| compound | symmetry | system | theory | remark | computed bandgap [eV] | experiment |
|---|---|---|---|---|---|---|
| Au7Hg | Fm-3m, No. 225 | - | r2SCAN+rVV10 | - | 0.0 | - |
| Ag16PtSn7Se16S8 | Pm | - | HSE06 | - | 0.5 | - |
| Na2ZnF4 | Pbam, No. 55 | - | HSE06 | - | 6.9 | - |
| Mg16W7MoO40 | Fmm2 | - | r2SCANh | - | 3.4 | - |
| RbLa2CuSe4 | Cmcm | - | HSE06 | - | 1.9 | - |
| AgBiS | Pnma, No. 62 | - | HSE06 | - | 0.6 | - |
| rock-salt YN | Fm-3m | no spin | r2SCAN | - | 0.6 | YN (Fm-3m): band gap = 1.5 eV |
| Sc2SnTe4 | C2/m, No. 12 | - | HSE06 | - | 0.4 | - |
| TiGeO4 | Cmmm, No. 65 | - | an optimally tuned hybrid with spin-orbit coupling | - | 3.3 | - |
| Ga8CrTa7F48 | P1, No. 1 | - | HSE06 | - | 2.3 | - |
| BaGaAlTe4 | P4/nbm, No. 125 | - | HSE06 | - | 1.6 | - |
| Na2TeO3 (sodium tellurite) | P21/c, No. 14 | - | HSE06 | - | 4.5 | - |
| MgCd4S5 | I-4m2 | - | HSE06 | - | 2.5 | - |
| Sr2Zn3O5 | Amm2, No. 38 | - | HSE06 | - | 3.5 | - |
| La2CrO6 | C2/c, No. 15 | - | HSE06 | - | 3.5 | band gap = 2.39 eV (powder, diffuse reflectance absorption edge) |
| KLiTe2 | C2, No. 5 | - | HSE06 | - | 1.1 | - |
| enargite-type copper selenophosphate | - | - | DD-r2SCANH with spin-orbit coupling | - | 0.8 | band gap = 1.35 eV (optical band gap) |
| Pt5Cu6 | P1, No. 1 | - | r2SCAN | - | 0.0 | - |
| Zr3PdC | Cmcm, No. 63 | - | HSE06 | - | 0.0 | - |
| beta-In2Se3 | R-3m | - | rev-vdW-DF2 | - | 0.0 | band gap = 1.31 eV (β) |
| Bi2Se3 (bismuth selenide) | C2/m, No. 12 | - | HSE06 with spin-orbit coupling | - | 0.6 | Bi2Se3 (rhombohedral tetradymite, R-3m): band gap = 0.22 eV (10 K, luminescence) |
| Al8BiAs7 | F-43m | - | DD-r2SCANH with spin-orbit coupling | - | 1.2 | - |
| ZrTiB4 | P6/mmm | - | r2SCAN+rVV10 | - | 0.0 | - |
| Ba3SrNb2O9 | P-3m1, No. 164 | - | HSE06 | - | 4.5 | - |
| Mn5Ni8Sn3 | Pm-3m, No. 221 | - | r2SCAN | - | 0.0 | - |
| TiFe14Al | Cmmm | - | r2SCAN | - | 0.0 | - |
| LiMnI4 | P21/c, No. 14 | - | HSE06 | - | 0.7 | - |
| Pr3Si2S8I | C2/c, No. 15 | - | HSE06 | 4f levels left out | 3.5 | - |
| Ca2H3Br | P-3m1 | - | HSE06 | - | 2.5 | - |
| Ca4TiSn3Si4O20 | P-1 | - | r2SCAN+rVV10 | - | 3.8 | - |
| Sm3ErO6 | R-3 | - | r2SCAN | 4f levels left out | 4.6 | - |
| MgZn2S3 | Cmc21, No. 36 | - | DD-r2SCANH with spin-orbit coupling | - | 4.6 | - |